{"compound": "BaAuSn3", "space_group": "I4mm, No. 107", "method": "r²SCAN", "length of lattice vector a [angstrom]": 5.061, "c lattice constant [angstrom]": 11.17, "crystallographic density Dx [g/cc]": 8.017, "average nearest-neighbor distance ⟨dNN⟩ [angstrom]": 2.962, "average distance from Sn to its 4 nearest neighbors [angstrom]": 2.925, "lab value": "a = 4.997, c = 11.111 Å (293 K, diffraction)"}